Simulation summary

| Compound | Space group | Functional | Remark | Result | experimental value |
|---|---|---|---|---|---|
| VP2O7 | Fdd2 | r²SCAN+U | - | theoretical minimum direct band gap 2.55 eV | - |
| tetragonal barium peroxide | I4/mmm | DFT-HSE06 | - | theoretical minimum direct band gap 3.72 eV; calculated density 5.66 g/cc; energy above the convex hull of competing phases -205 meV atom⁻¹ | density = 5.43 g/cm³ (tetragonal) |
| AlSiP$_{3}$ | Pnma | DFT-r2SCAN | - | theoretical minimum direct band gap 1.51 eV | - |
| CsTaWO$_{6}$ | Ima2 | DFT-HSE06 | - | theoretical minimum direct band gap 4.80 eV | - |
| magnesium germanium arsenide | I$\bar{4}$2d | DFT-HSE06 | - | theoretical minimum direct band gap 1.51 eV; theoretical E$_{gap}$ with SO coupling 1.45 eV; calculated density 4.15 g/cc; energy above the convex hull of competing phases 8 meV atom⁻¹ | - |
| CuSi$_{23}$O$_{48}$ | P1 | r²SCAN0 | - | theoretical minimum direct band gap 3.25 eV; calculated density 1.46 g/cc; energy above the convex hull of competing phases 82 meV atom⁻¹ | - |
| Ag$_{4}$CdGe$_{2}$S$_{7}$ | Cc | DFT-HSE06 | - | theoretical minimum direct band gap 1.96 eV; theoretical E$_{gap}$ with SO coupling 1.89 eV | - |
| K$_{2}$HgGeTe$_{4}$ | I$\bar{4}$2m | DFT-HSE06 | - | theoretical minimum direct band gap 1.20 eV; theoretical E$_{gap}$ with SO coupling 0.85 eV | - |
| Ba$_{4}$In$_{6}$O$_{13}$ | Iba2 | r²SCANh | - | theoretical minimum direct band gap 1.60 eV; calculated density 6.67 g/cc; energy above the convex hull of competing phases 32 meV atom⁻¹ | - |
| Bi10Mo3O24 | C2 | DFT-HSE06 | - | theoretical minimum direct band gap 3.82 eV; theoretical E$_{gap}$ with SO coupling 3.66 eV | - |
| Ce$_{3}$GeO$_{8}$ | I$\bar{4}$2m | DFT-HSE06 | - | theoretical minimum direct band gap 3.41 eV; theoretical E$_{gap}$ with SO coupling 3.26 eV | - |
| Ba$_{3}$HfTa$_{4}$O$_{15}$ | P4/mbm | DFT-HSE06 | - | theoretical minimum direct band gap 3.80 eV | - |
| SmScO3 | Pnma | DFT-r2SCAN | 4f levels left out | theoretical minimum direct band gap 4.99 eV | SmScO3 (Pnma): band gap = 5.55 eV (film, ellipsometry) |
| CuGe$_{12}$Si$_{16}$P$_{3}$ | P1 | DFT-HSE06 | - | theoretical minimum direct band gap 0.80 eV; theoretical E$_{gap}$ with SO coupling 0.57 eV | - |
| YSc$_{5}$N$_{6}$ | C2/m | DFT-HSE06 | - | theoretical minimum direct band gap 1.85 eV | - |
| tetraarsenic triselenide | Pnma | DFT-HSE06 | - | theoretical minimum direct band gap 2.03 eV | - |
| BeCdGe$_{2}$Sb$_{4}$ | I$\bar{4}$ | DFT-HSE06 | - | theoretical minimum direct band gap 0.58 eV; theoretical E$_{gap}$ with SO coupling 0.22 eV | - |
| RbGdCdSe$_{3}$ | Cmcm | DFT-HSE06 | - | theoretical minimum direct band gap 2.97 eV; theoretical E$_{gap}$ with SO coupling 2.75 eV | - |
| radium fluoride | Fm$\bar{3}$m | DFT-HSE06 | - | theoretical minimum direct band gap 8.06 eV; theoretical E$_{gap}$ with SO coupling 7.59 eV; calculated density 6.69 g/cc; energy above the convex hull of competing phases -885 meV atom⁻¹ | density = 6.7 g/cm³ (cubic, 298 K) |
| Be$_{2}$Sn$_{2}$AsP$_{3}$ | C2 | DFT-HSE06 | - | theoretical minimum direct band gap 1.60 eV; calculated density 4.34 g/cc; energy above the convex hull of competing phases 13 meV atom⁻¹ | - |
| Pr2NbSbO8 | I-4m2 | DFT-HSE06 | 4f levels left out | theoretical minimum direct band gap 5.10 eV | - |
| Al$_{2}$GeO$_{5}$ | Pnnm | DFT-HSE06 | - | theoretical minimum direct band gap 5.74 eV; calculated density 3.80 g/cc; energy above the convex hull of competing phases 9 meV atom⁻¹ | - |
| Ag2HgO2 | P43212 | DFT-HSE06 | - | theoretical minimum direct band gap 1.39 eV; theoretical E$_{gap}$ with SO coupling 1.38 eV | - |
| GaAlAsP | R3m | DFT-HSE06 | - | theoretical minimum direct band gap 2.17 eV; theoretical E$_{gap}$ with SO coupling 1.83 eV; energy above the convex hull of competing phases 18 meV atom⁻¹ | - |
| CaRu$_{2}$O$_{6}$ | P$\bar{3}$1m | DFT-HSE06 | - | theoretical minimum direct band gap 2.52 eV | - |
| Y$_{3}$ScO$_{6}$ | R$\bar{3}$ | DFT-HSE06 | - | theoretical minimum direct band gap 6.22 eV; theoretical E$_{gap}$ with SO coupling 6.20 eV | - |
| Ag$_{2}$ZnGaF$_{7}$ | Imma | DFT-HSE06 | - | theoretical minimum direct band gap 3.57 eV | - |
| barium dititanate | C2 | DFT-HSE06 | - | theoretical minimum direct band gap 4.32 eV; calculated density 5.11 g/cc; energy above the convex hull of competing phases 18 meV atom⁻¹ | density = 5.2 g/cm³ (monoclinic, single crystal) |
| YMoN$_{3}$ | C2/c | DFT-HSE06 | - | theoretical minimum direct band gap 3.20 eV | - |
| CdZr(AsO$_{4}$)$_{2}$ | C2/m | DFT-r2SCAN | - | theoretical minimum direct band gap 3.64 eV | - |
| pyrochlore Pb2Ta2O7 | Fd-3m | DFT-HSE06 | - | theoretical minimum direct band gap 2.65 eV; theoretical E$_{gap}$ with SO coupling 2.54 eV | - |
| LaCoN$_{3}$ | C2/m | DFT-HSE06 | - | theoretical minimum direct band gap 1.81 eV; theoretical E$_{gap}$ with SO coupling 1.36 eV | - |